DFT results

1. BN (boron nitride) (P-6m2, #187), two-dimensional crystal, 1 layer: LDA (VWN) computed min. direct gap 4.542 eV; vs experiment: BN (hexagonal (h-BN), P63/mmc): smallest direct gap 6.45 eV (film, doped, 300 K, photocurrent excitation spectroscopy)
2. GaInAsBi (P3m1, #156), (11-20) surface, 4.3 Å film: HSE03 computed min. direct gap 1.808 eV
3. MnS$_{2}$ (manganese disulfide) (P-1, #2): PBE+D3(BJ) computed min. direct gap 0.310 eV
4. Sc$_{2}$O$_{3}$ (scandia) (R-3c, #167): WC computed min. direct gap 4.218 eV; vs experiment: Sc2O3 (bixbyite, Ia-3): band gap 6.3 eV
5. AgInGe$_{2}$O$_{6}$ (R-3, #148), (11-20) surface, 10.4 Å film: AM05 computed min. direct gap 1.321 eV
6. PbCdSeTe (R3m, #160): HSE06@PBE computed min. direct gap 1.226 eV
7. ordered Hf$_{0.5}$Ti$_{0.5}$O$_{2}$ (P2$_{1}$2$_{1}$2, #18): rVV10 computed min. direct gap 2.693 eV
8. zinc-blende scandium mononitride (F-43m, #216), (110) surface, 6.8 Å film: HSE06 computed min. direct gap 2.636 eV; vs experiment: bulk ScN (rock-salt, Fm-3m): smallest direct gap 2.1 eV
9. ordered Mg$_{0.25}$Zn$_{0.75}$O (Cm, #8), (010) surface, 6.5 Å film: HSE06@PBE computed min. direct gap 3.572 eV; vs experiment: Mg0.25Zn0.75O (alloy, P63mc): band gap 3.83 eV (film, optical absorption)
10. ZrO$_{2}$ (zirconium dioxide) (Pnma, #62), (010) surface, 5.1 Å film: AM05 computed min. direct gap 3.733 eV; vs experiment: bulk ZrO2 (monoclinic, P21/c): smallest direct gap 5.3 eV (electron energy loss spectroscopy)
11. Bi$_{2}$O$_{2}$Se (bismuth oxyselenide) (I4/mmm, #139), (101) surface, 11.2 Å film: HSEsol computed min. direct gap 2.171 eV
12. In2Ga2SSe3 (Cm), sheet, 1 layer: HSE06@PBE computed min. direct gap 2.602 eV
13. HfGeO$_{4}$ (hafnium germanate) (Cmmm, #65), (100) surface, 13.1 Å film: HSE06@PBE computed min. direct gap 2.654 eV
14. CdScInO$_{4}$ (R3m, #160), (11-20) surface, 7.0 Å film: HSE06+D3(BJ) computed min. direct gap 2.904 eV
15. In$_{2}$GaAs$_{2}$Sb (Imm2, #44), (100) surface, 8.6 Å film: r2SCAN computed min. direct gap 1.257 eV
16. AgP$_{2}$BiSe$_{6}$ (R-3, #148), two-dimensional crystal, 1 layer: PBE0@PBE (remark: doubtful: the k-mesh, or the interpolation on it, may be too coarse) computed min. direct gap 3.289 eV; vs experiment: AgP2BiSe6 (R-3): smallest direct gap 1.67 eV (at 20 K, by thermoreflectance, on a thin flake)